Cr3Si-type Nb$_3$Rh, -0.5% strain applied along the [110] axis | HSE06 | atomic volume: 16.8 Å³ per atom [observed: unstrained Nb3Rh (Pm-3n): volume = 16.73 Å³/atom (diffraction)]